First-principles data

| crystal | symmetry | theory | volume [Å³/atom] | lab value |
|---|---|---|---|---|
| TiCuGa | P6<sub>3</sub>/mmc, hexagonal | r2SCAN meta-GGA | 14 | - |
| Mn<sub>2</sub>Hf<sub>3</sub>Ta<sub>2</sub>O<sub>13</sub> | C2/m, monoclinic | DFT (PBE) | 14 | - |
| LiPd3 | Pm-3m | DFT (PBEsol) | 14 | - |
| PdBr<sub>2</sub> | Pnnm, orthorhombic | r2SCAN meta-GGA | 30 | PdBr2 (C2/c): volume 27.39 Å³/atom (diffraction) |
| ThIr<sub>2</sub>P<sub>2</sub> | P3<sub>1</sub>21, trigonal | DFT (PBE) | 19 | - |
| Ac2CoMnO6 | P4/mmm | r2SCAN+U | 12 | - |
| Ac2Pt3Si | R-3m | r2SCAN meta-GGA | 21 | - |
| V<sub>2</sub>SeBr<sub>3</sub> | Ima2, orthorhombic | r2SCAN+U | 26 | - |
| BAsO3 | R3c | r2SCAN+D4 | 13 | - |
| AgMnO<sub>2</sub> | C2/m, monoclinic | r2SCAN meta-GGA | 12 | - |
| NaMn<sub>3</sub>N<sub>4</sub> | Pm-3m, cubic | r2SCAN meta-GGA | 9 | - |
| LiPrPtSn | Cmc2<sub>1</sub>, orthorhombic | r2SCAN meta-GGA | 22 | - |
| Li<sub>7</sub>Sn | Im-3m, cubic | DFT (PBE) | 19 | - |
| Er<sub>2</sub>Cr<sub>4</sub>O<sub>15</sub> | P-3, trigonal | r2SCAN+U | 17 | - |
| Rb<sub>2</sub>FePdF<sub>6</sub> | I4/mmm, tetragonal | r2SCAN+U | 15 | - |
| Lu<sub>3</sub>H<sub>2</sub>O<sub>3</sub>F | P4<sub>2</sub>mc, tetragonal | r2SCAN+rVV10 | 12 | - |